Simulation summary

cubic ordered Si0.5Ge0.5O2 (space group F-43m, no. 216) by rigid-ion Morse (force field) → volume 19 Å^3/atom
tetragonal ordered Zn0.5Cd0.5S (space group P-4m2, no. 115) by PBEsol → volume 22 Å^3/atom
2H-CuGaO2 (space group P63/mmc, no. 194) by r²SCAN+D3(BJ)-ATM → volume 11 Å^3/atom; vs observed: CuGaO2 (R-3m): volume 11.32 Å³/atom (diffraction)
orthorhombic Sc3Ta3Ga2N2 (space group Amm2, no. 38) by PET-OMAD-S (machine-learned potential) → volume 15 Å^3/atom
monoclinic GeSiN2O (space group Cm, no. 8) by SevenNet-0 (machine-learned potential) → volume 13 Å^3/atom
trigonal HfZr3Al4N8 (space group P-3m1, no. 164) by PBE → volume 11 Å^3/atom
FeSi-type AuBe by PBEsol → volume 13 Å^3/atom; vs observed: volume 12.71 Å³/atom (diffraction)
CuPt-ordered In0.5Ga0.5Sb (space group R3m, no. 160) by SevenNet-l3i5 (machine-learned potential) → volume 33 Å^3/atom